We ran PET-MAD-S 1.6+D3(BJ) (machine-learned potential) on MgCl$_2$ [Pmma] and found that its cell volume per atom is 22.6 Å³ per atom. Experiment gives MgCl2 (P-3m1) a volume of 22.68 Å³/atom (diffraction).
When caesium silver indium chloride double perovskite is calculated with PET-MAD-S 1.6 (machine-learned potential), the cell volume per atom is 29.1 Å³ per atom. In the lab, it shows a volume of 28.68 Å³/atom (213 K, diffraction).
We ran WC on antiperovskite Sr3PbO [Pm-3m] and found that its cell volume per atom is 26.9 Å³ per atom. In experiments on it, the volume is 27.32 Å³/atom (diffraction).
We ran GFN1-xTB (tight binding) on In$_3$AlN$_4$ [Pm] and found that its cell volume per atom is 16.0 Å³ per atom.
We ran PBE on GeSi5 [Imm2] and found that its cell volume per atom is 20.9 Å³ per atom.
We ran PBEsol on matlockite-type BaFCl [P4/nmm] and found that its cell volume per atom is 22.8 Å³ per atom. In the lab, BaFCl (P4/nmm) shows a volume of 23.25 Å³/atom (diffraction).
We ran PBE on CsGaS$_2$-mC16 [C2/c] and found that its cell volume per atom is 33.1 Å³ per atom. As measured, CsGaS2 (C2/c) has a volume of 30.83 Å³/atom (diffraction).
We ran MACE-MPA-0 (machine-learned potential) on SnHfZrPb3O9 [Pm] and found that its cell volume per atom is 14.7 Å³ per atom.
We ran PET-MAD-S 1.6 (machine-learned potential) on YScInN$_3$ [Amm2] and found that its cell volume per atom is 15.1 Å³ per atom.
We ran PET-OMat-S (machine-learned potential) on AlInGaAs$_3$ [Cc] and found that its cell volume per atom is 25.5 Å³ per atom.
When NiAl [R-3m] is calculated with MACE-MPA-0 (machine-learned potential), the cell volume per atom is 12.0 Å³ per atom. In experiments on NiAl (Pm-3m), the volume is 11.96 Å³/atom (diffraction).
We ran PBEsol on SnGeO$_4$ [C2] and found that its cell volume per atom is 18.6 Å³ per atom.